Formula; Space group; Case; Functional; Cell volume per atom [A^3/atom]; experiment
InGaAl2N4; Cm; -; DFT-PBE; 12.2; -
orthorhombic InN2Sc; Pna21, No. 33; -; DFT-PBEsol; 14.8; -
orthorhombic Cs2O3Pb; Cmc21, No. 36; -1% axial strain in the [001] direction; DFT-PBE; 23.5; -
monoclinic K6O7Si2; P21/c, No. 14; +1.6% axial strain in the [010] direction; DFT-r2SCAN; 17.0; unstrained K6O7Si2 (P21/c): volume 17.05 Å³/atom (diffraction)
trigonal S5SeSn3; P3m1, No. 156; at 1 GPa; PBE+D3(BJ); 22.3; -
PbFe2HfO6; P4/mmm; at 6 GPa; DFT-PBEsol; 10.0; -
orthorhombic Ba2F12TaY; C222, No. 21; +2% axial strain in the [010] direction; DFT-PBEsol; 15.3; -
tetragonal F2NbS; P4/mmm, No. 123; -; DFT-PBEsol; 19.2; -
monoclinic Ge3Pt4Si; Pm, No. 6; -; DFT-PBE; 16.6; -
hexagonal Ir11Ni; P-6m2, No. 187; at 6 GPa; DFT-r2SCAN; 13.8; -
tetragonal AlMg; P4/mmm, No. 123; -; DFT-PBEsol; 18.9; -
tetragonal zirconium silicate; P4/nbm, No. 125; -; MACE-MPA-0+D3(BJ) (machine-learned potential); 10.0; ZrSiO4 (I41/amd): volume 10.94 Å³/atom (diffraction)
cubic perovskite BaMoO3; Pm-3m, No. 221; at 20 GPa; DFT-PBE; 12.2; -
rhombohedral Co9MoTa2; R3m, No. 160; (0001) in-plane biaxial strain of +0.8%; DFT-PBEsol; 11.5; -
WMo6C7; Cm; -; DFT-PBE; 10.4; -
tetragonal Ag2AlAsIr2; P4mm, No. 99; -; DFT-PBE; 17.4; -